crystal; symmetry; system; measured; theory; result
InY₃Al₂N₆; P3m1, trigonal; -; -; PBE; harmonic mean of the directional hole effective masses 0.481 m_0
hexagonal InGaO3; P63/mmc; +1% uniaxial strain along [0001]; unstrained InGaO3 (P63/mmc): a = 3.31, c = 12.039 Å (diffraction); PBEsol; "a-axis length 3.319 angstrom; lattice parameter c 12.18 angstrom; density 6.646 g/cm³; average nearest-neighbor distance 1.996 angstrom; shortest In–X distance (X in the first shell) 2.194 angstrom; maximum first-shell bond length around indium 2.194 angstrom"